Simulation summary

perovskite KNiF3 (Pm-3m) was studied in AM05 (remark: in its own antiferromagnetic order), where its total magnetic moment per atom equals 0.0 μB/atom.
Within HSEsol, cubic YbCd6 (I23) is found to have an average volume per atom of 22 A^3/atom. Measurements on it find a volume of 22.76 Å³/atom (diffraction).
B20 CoSi (P213) was studied in rev-vdW-DF2, where its average volume per atom equals 11 A^3/atom.
Within optB86b-vdW, Cr3C2 (Pnma) is found to have an average volume per atom of 9 A^3/atom. In experiments on Cr3C2 (Pnma), the volume is 9.02 Å³/atom (diffraction).
Within r²SCAN with independent particles and HSE06's gap, chalcopyrite ZnSiAs2 (on the r2SCAN structure) (remark: at long wavelengths) is found to have a refractive index of 3.22 and a birefringence δ of 0.0208. When it is measured, the refractive index is 3.19 (chalcopyrite, at 10600 nm).
Within MS2, hcp Dy (P63/mmc) is found to have a rigidity modulus μ of the isotropic aggregate of 26.6 GPa, an E_iso of 65.6 GPa, an isotropic Poisson ratio ν of 0.236, a c11 of 72.2 GPa, a c12 of 18.9 GPa and a c13 of 26.5 GPa. As measured, it has a shear modulus of 24.7 GPa (α, hcp, 300 K), a Young's modulus of 63.15 GPa, a Poisson's ratio of 0.243 (hcp), a C11 of 74.66 GPa (α, hcp, single crystal, 298 K, adiabatic), a C12 of 25.5 GPa (hexagonal, single crystal, 298 K) and a C13 of 22.33 GPa (α, hcp, single crystal, 298 K, adiabatic).
Within AM05, orthorhombic OsB2 is found to have a c33 of 820 GPa, a c44 of 212 GPa and a c66 of 201 GPa.
alpha-Ta was studied in PBE, where its B0 equals 196 GPa. In the lab, it shows a bulk modulus of 200 GPa (300 K).